AlCl3 (C2/m), sheet, 2 layers
functional: PBE+D3(BJ)
computed smallest direct gap: 5.373 eV

Ge₅Si(010) (No. 44), 12.1 Å film, hydrogen-capped
functional: PET-MAD-S 1.6 (machine-learned potential)
surface energy relative to the bulk and H2 molecules: 0.438 J/m²

SnGe₂N₄ (No. 74)
functional: RPBE
remark: doubtful: it includes the strain energy of another functional's geometry
formation energy: 0.4 eV/atom

HfZrSi₂O₈ (No. 82), V_Si⁰ center (site 1 of 2), 24-atom cell
functional: PBE
net spin moment of the cell: 4 μB

ordered Si₀.₅Sn₀.₃₇₅Ge₀.₁₂₅ (No. 215), Sb_Sn center, 16.7% Sb
functional: r2SCAN
density of states within about 0.4 eV of the Fermi level: 0.244 states/eV per atom

ordered Hf₀.₅Zr₀.₅O₂(001) (No. 14), 8.0 Å film
functional: LDA
mean distance to the nearest neighbour: 1.999 Å
distance between the film's outermost nuclei: 6.777 Å
shortest distance between two atoms: 1.952 Å

VTaC2 (P4/mmm)
functional: PBEsol
elastic Debye temperature: 706.3 K

Pb₃CdZnSe₅ (No. 8)
functional: HSE06@PBE
computed band gap: 1.0 eV

rock-salt TiN (Fm-3m), (001) surface, 4.2 Å film
functional: LDA
density of states within about 0.2 eV of the Fermi level: 0.537 states/eV per atom

BiSeI (Pnma), (010) surface, 8.4 Å film
functional: HSE06
electron affinity: 3.7 eV
observed: BiSeI (Pnma): electron affinity = 4.1 eV (film, UPS ionisation energy minus the measured optical gap)

TiPt₂Se₆ (No. 164)
functional: GFN1-xTB (tight binding)
density of states within about 0.4 eV of the Fermi level: 0.854 states/eV per atom

SnGeS₂Se₂ (No. 10), 2D form, 2 layers
functional: PBE+D3(BJ)
mean distance to the nearest neighbour: 2.524 Å
height between the outermost atoms: 9.032 Å
mean spacing of the layers: 5.829 Å

frohbergite (FeTe₂), (010) surface plane, 18.8 Å film
functional: LDA
remark: doubtful
density of states within about 0.2 eV of the Fermi level: 0.668 states/eV per atom

MgMnGe(100) (No. 129), 7.8 Å film
functional: PBE
density of states within about 0.2 eV of the Fermi level: 0.708 states/eV per atom
spin polarisation near the Fermi level: -7.43 %
largest spin moment on one atom: 2.891 μB

hcp Al, V_Al⁰ center, 36-atom cell
functional: PBE
density of states within about 0.4 eV of the Fermi level: 0.447 states/eV per atom

3R-MoS₂ (No. 160), 2D form, 3 layers
functional: PBE+D3(BJ)
remark: doubtful
electron affinity: 4.2 eV
observed: MoS2 (P63/mmc): electron affinity = 4 eV

Ag₂NiSn(100) (No. 129), 6.3 Å film
functional: r2SCAN
mean distance to the nearest neighbour: 2.651 Å
distance between the film's outermost nuclei: 4.513 Å
shortest distance between two atoms: 2.518 Å

B₂NP (No. 160)
functional: HSE06@PBE
computed band gap: 1.0 eV

ordered Ge₀.₅Si₀.₅O₂ (No. 31)
functional: HSE06@PBE
computed band gap: 4.7 eV

HfMoC (No. 156)
functional: LDA
density of states within about 0.4 eV of the Fermi level: 0.624 states/eV per atom

SrFe2As2 (I4/mmm), (101) surface, 7.4 Å film
functional: PET-OMat-S (machine-learned potential)
surface energy: 0.9 J/m2

Hg2SSe (P3m1), neutral S interstitial, 36-atom cell, from the pure elements
functional: PBE+D3
remark: doubtful: it includes the strain energy of another functional's geometry
formation energy: 0.5 eV

Pt2Mo-type VNi₂(010), 3.5 Å film
functional: MEAM (force field)
surface energy: 2.5 J/m2

AlF3 (R-3m)
functional: PET-MAD-S 1.6 (machine-learned potential)
longitudinal speed of sound in a polycrystal: 8.800 km/s
transverse speed of sound in a polycrystal: 5.068 km/s
elastic Debye temperature: 739.0 K